| Formula | Symmetry | System | Functional | Remark | Result | experiment |
|---|---|---|---|---|---|---|
| Ca5Se4Te | I4/m | - | r2SCAN | without LO-TO splitting | highest zone-center phonon frequency 234 cm-1 | - |
| CaZnPb | P63mc | at 0.5 GPa | PBEsol | - | lowest optical phonon at the zone centre (negative if imaginary) 68.11 cm⁻¹ | - |
| Sn2Ge2SSe3 | Pm | +2% biaxial strain in the (001) plane | r2SCAN+rVV10 | - | longest distance from Sn to its first shell of neighbours 2.756 Å; strain normal to the (001) plane -1.212 % | - |
| Ba3SrTa2Se9 | P-3m1 | - | r2SCAN | - | formation energy -1.57 eV/atom | - |
| Ta2PtPd | Cmmm | +1% biaxial strain in the (001) plane | HSEsol | doubtful | energy relative to the unstrained cell 5.231 meV/atom | - |
| Ga6AlAsSb6 | Imm2 | +1% uniaxial strain along [100] | HSE06 | without LO-TO splitting | highest zone-center phonon frequency 327 cm-1 | - |
| Ti2Cu3Ag | P-6m2 | - | MS1 | - | formation energy -0.07 eV/atom | - |
| MgZrRuCu | P4mm | - | PET-OMat-S (machine-learned potential) | without LO-TO splitting | highest zone-center phonon frequency 307 cm-1 | - |
| LiYS2 | I41/amd | - | WC | - | volume 19.9 Å³/atom | - |
| CuI (copper(I) iodide) | Cmme | - | HSE06+D3(BJ) | - | calculated smallest direct gap 2.929 eV | CuI (sphalerite, F-43m): band gap 2.95 eV (298 K, direct) |
| ZnInNO | Pmc21 | - | r2SCAN | - | formation energy -0.81 eV/atom | - |
| RbInO2 | R3m | - | HSE06 | doubtful | hole mass (harmonic mean over directions) 1.747 m_e | - |
| Zn2SSe | I-42d | +1% biaxial strain in the (110) plane, other dimensions held | Stillinger-Weber (force field) | - | lowest optical phonon at the zone centre (negative if imaginary) 121.5 cm⁻¹ | - |
| Pd2AgSn | P4/mmm | - | PBEsol | - | lowest optical phonon at the zone centre (negative if imaginary) 103.5 cm⁻¹ | - |
| B2 PdCu | Pm-3m | -1.5% biaxial strain in the (111) plane | PET-OMAD-S (machine-learned potential) | - | volume 12.7 Å³/atom | unstrained PdCu (Pm-3m): volume 13.34 Å³/atom (diffraction) |
| Li5H4F | C2/m | - | HSE06 | - | volume 8.0 Å³/atom | - |